Task: estimate the DFT-r2SCAN result for tetragonal Ga$_2$O$_4$Sr [No. 122].
Answer: lattice constant a 7.731 Å and unit cell dimension c 6.269 Å

Q: What does DFT-r2SCAN give for triclinic BiGa$_{14}$Se$_7$Te$_{13}$ [No. 1]?
A: The lattice constant a is 10.24 Å, the lattice constant b is 10.99 Å and the unit cell dimension c is 11.10 Å.

Q: What does DFT-r2SCAN give for a barium dopant on a cesium site in monoclinic Cs$_2$Po$_2$Zn [No. 15] (on 1 of 12 sublattice sites)?
A: The lattice constant a is 10.90 Å, the lattice constant b is 15.53 Å, the unit cell dimension c is 7.429 Å, the mean dopant–neighbour distance over the 8 closest atoms is 3.721 Å and the change in average atomic volume is -1.224 %.

Q: What does DFT-r2SCAN give for CaIn3 [P63/mmc]?
A: The lattice constant a is 6.766 Å and the unit cell dimension c is 5.230 Å.

Task: estimate the DFT-HSE06 result for a phosphorus dopant on an antimony site (site 2 of 4) in monoclinic Al$_4$CdSSb$_4$ [No. 8] (on 1 of 12 sublattice sites).
Answer: lattice constant a 7.445 Å, lattice constant b 4.298 Å, unit cell dimension c 17.62 Å, mean dopant–neighbour distance over the 4 closest atoms 2.430 Å and change in average atomic volume -2.473 %

Q: What does DFT-r2SCAN give for a silver dopant on a vanadium site in A15 SnV$_3$ (on 1 of 24 sublattice sites)?
A: The lattice constant a is 4.947 Å, the mean dopant–neighbour distance over the 14 closest atoms is 2.938 Å and the change in average atomic volume is 0.754 %.

Task: estimate the DFT-r2SCAN result for trigonal AuIn$_2$NiPd [No. 156].
Answer: lattice constant a 4.426 Å and unit cell dimension c 10.73 Å

Q: What does DFT-r2SCAN give for Co substituting for Ni in ZrNiCuZn [F-43m] (1 in 8)?
A: The lattice constant a is 6.115 Å, the mean dopant–neighbour distance over the 8 closest atoms is 2.659 Å and the change in average atomic volume is 0.236 %.

Q: What does HSE06+D3 give for monoclinic PtSSe [No. 8]?
A: The lattice constant a is 12.25 Å, the lattice constant b is 3.616 Å, the unit cell dimension c is 8.200 Å, the crystal density is 8.513 g/cm3, the mean nearest-neighbor separation is 2.409 Å and the conventional unit cell angle β is 99.57 deg.

When Ba2NbO6Yb (Fm-3m) is measured, a = 8.384 Å (powder X-ray diffraction).
Task: estimate the DFT-r2SCAN result for cubic Ba$_2$NbO$_6$Yb [No. 225].
Answer: lattice constant a 8.379 Å

Q: What does DFT-r2SCAN give for a zirconium dopant on a copper site in chalcopyrite CuInTe$_2$ (on 1 of 8 sublattice sites) (remark: doubtful: the k-mesh, or the interpolation on it, may be too coarse)?
A: The lattice constant a is 6.330 Å and the unit cell dimension c is 12.57 Å.

Task: estimate the DFT-r2SCAN result for monoclinic AsS$_2$Sc$_4$ [No. 11].
Answer: lattice constant a 3.693 Å, lattice constant b 12.15 Å and unit cell dimension c 6.266 Å

Q: What does DFT-r2SCAN give for hexagonal AlHfPt [No. 189] (remark: doubtful: the cells may differ in a second way, such as a distortion that only some of them made, so their differences needn't come from the stated change)?
A: The lattice constant a is 7.090 Å, the unit cell dimension c is 3.583 Å, the mean nearest-neighbor separation is 2.668 Å and the mean separation ⟨d⟩ between hafnium and its 11 closest neighbors is 2.944 Å.

Q: What does DFT-r2SCAN give for cubic GeIrMgRu [No. 216]?
A: The lattice constant a is 6.056 Å.

Task: estimate the DFT-PBEsol result for a manganese dopant on a cobalt site (next to 4 Co and 4 Ir) in cubic Co$_2$GaIr [No. 216] (6.25% Mn doping).
Answer: lattice constant a 5.813 Å, mean dopant–neighbour distance over the 8 closest atoms 2.535 Å and change in average atomic volume 0.278 %

Task: estimate the rev-vdW-DF2 result for a gallium dopant on a mercury site (4-fold site) in orthorhombic HgS [No. 31] (on 1 of 12 sublattice sites) (remark: doubtful: a label or description may not fit the structure that was computed).
Answer: lattice constant a 11.43 Å, lattice constant b 3.963 Å and unit cell dimension c 6.221 Å